Calculated properties

crystal	symmetry	system	experimental value	method	remark	result
TiW$_2$Al$_2$ intermetallic	P4/mbm	-	-	PBEsol	-	C33 317.1 GPa; C44 143.3 GPa; Poisson's ratio (Voigt–Reuss–Hill average) 0.244; longitudinal wave speed c$_L$ in a polycrystal 5.842 km/s; speed of sound (shear waves, polycrystal) 3.397 km/s; θ$_D$ from the mean sound velocity 452.8 K
PZT 50/50	Pmm2	-0.75% equibiaxial strain in (001)	-	PBEsol	doubtful	directionally averaged hole effective mass (harmonic mean) 0.506 m_e
orthorhombic tungstic oxide	Pbcn	under biaxial strain of -3% in the (001) plane, other dimensions fixed	unstrained WO3 (γ, monoclinic I): band gap 2.6 eV (298 K)	HSEsol	-	calculated band gap 2.99 eV
C$_{34}$H$_{44}$	P$\bar{1}$	1 GPa	-	rVV10	doubtful: the cell isn't fully relaxed	calculated smallest direct gap 1.402 eV
Au$_5$Ni$_4$ intermetallic	C2/m	spin-restricted	-	SCAN+rVV10	doubtful	density of states within about 0.4 eV of the Fermi energy 1.507 states/eV per atom
Ba2SrTi3O9	Amm2	-4.5% biaxial strain in the (010) plane, other dimensions held	-	PBEsol	-	strain energy 71.52 meV per atom; average of the two in-plane principal stresses (tension taken as positive) -23.23 GPa
TiMo2Si3Ge3	C2	+2.4% uniaxial strain along [010]	-	HSE06	-	density of states within about 0.2 eV of the Fermi energy 0.158 states/eV per atom
barium copper cadmium telluride Ba$_2$Cu$_2$Cd$_2$Te$_5$	P1	P1 ordering, 56% unlike pairs	-	HSE06	-	calculated band gap 1.39 eV
IrPTe	Pmn2$_1$	-	-	PBEsol	doubtful: the gap is so narrow that the bands may be inverted	electron effective mass m* 0.47 m_e
WMnFeGa	P-42m	-	-	r²SCAN	-	density of states within about 0.4 eV of the Fermi energy 0.363 states/eV per atom; energy relative to the ordered F$\bar{4}$3m structure 53.59 meV per atom
B2 iron monosilicide	-	-1.5% [001] uniaxial strain, lateral dimensions fixed	-	r²SCAN	-	density of states within about 0.2 eV of the Fermi energy 0.255 states/eV per atom; strain energy 3.803 meV per atom; uniaxial tensile stress (negative in compression) -8.207 GPa
mercury zinc arsenide HgZn$_4$As$_3$	R$\bar{3}$m	-	-	PBEsol	-	mean atomic volume 19.9 A^3/atom
TaNb2Mo2W6	Cm	-2% biaxial strain in the (100) plane	-	r²SCAN	-	longest center-to-vertex distance in the Mo coordination polyhedron 2.802 Å; ε$_{zz}$ (z normal to the (100) plane) 1.738 %
samarium oxybromide	R$\bar{3}$m	-	SmOBr (P4/nmm): volume 20.50 Å³/atom (diffraction)	PBEsol	-	mean atomic volume 22.0 A^3/atom
Cr$_4$Zn$_2$CAs	P$\bar{3}$m1	-	-	PET-OMat-S (machine-learned potential)	-	mean atomic volume 12.3 A^3/atom
beta-lithium orthotantalate	C2/c	uniaxial strain ∥ [100]: -1%	unstrained Li3TaO4 (C2/c): volume 9.43 Å³/atom (293 K, diffraction)	r²SCAN	-	mean atomic volume 9.3 A^3/atom
iron yttrium oxide Fe$_2$YO	Imma	-	-	HSE06	-	calculated band gap 0.00 eV
MgZnO2	R-3m	-	-	LDA	-	relative total energy (Pna21 phase taken as zero) -5.47 meV per atom
Pd$_2$MnGa intermetallic	Fm$\bar{3}$m	-	-	r²SCAN	-	mean atomic volume 14.6 A^3/atom
Hg$_3$ZnSe$_2$Te$_2$	R3m	-	-	PET-OMat-S (machine-learned potential)	without LO-TO splitting	top zone-centre optical mode 171 cm-1
orthorhombic Ni$_4$B$_3$	-	-	-	PBEsol	-	density of states within about 0.4 eV of the Fermi energy 0.342 states/eV per atom
C20H17N3O3	P1	at 1.5 GPa	-	HSE06+D3(BJ)	-	calculated band gap 4.00 eV
SnAu	R-3m	-	SnAu (P63/mmc): formation enthalpy -30.5 kJ/mol (at 273 K, by metal solution calorimetry)	OFR2	-	E$_f$ -0.13 eV atom⁻¹
lanthanum cobalt germanide LaCo$_2$Ge$_2$	I4/mmm	-	-	HSE06	-	mean atomic volume 16.8 A^3/atom
B2 VRu	Pm$\bar{3}$m	P4/mmm starting geometry	-	PBEsol	-	C44 108.0 GPa; E − E(CsCl-type) 0.00 meV per atom; Poisson's ratio (Voigt–Reuss–Hill average) 0.360; longitudinal wave speed c$_L$ in a polycrystal 6.360 km/s; speed of sound (shear waves, polycrystal) 2.970 km/s; θ$_D$ from the mean sound velocity 422.2 K
Sc2S3	Fddd	-0.8% uniaxial strain along [001]	unstrained Sc2S3 (Fddd): band gap 2.8 eV	r²SCAN	-	calculated smallest direct gap 1.368 eV
strontium lead oxide Sr$_3$Pb$_2$O$_7$	I4/mmm	-	-	HSE06	-	mean atomic volume 15.6 A^3/atom
Zr4Au4AlGa3	P-43m	-	-	mTASK	-	calculated band gap 1.02 eV
AgLi$_2$LaBi$_2$ intermetallic	P$\bar{3}$m1	-	-	optB88-vdW	-	bulk modulus B 45 GPa
HfV$_3$ intermetallic	P4/nmm	-	-	SevenNet-l3i5 (machine-learned potential)	-	bulk modulus B 146 GPa
Pt$_2$Ga intermetallic	P6$_3$/mmc	-	-	HLE17	-	density of states within about 0.2 eV of the Fermi energy 0.216 states/eV per atom
In$_2$B$_2$As$_3$Sb	Fmm2	-	-	HSE06	-	calculated band gap 0.00 eV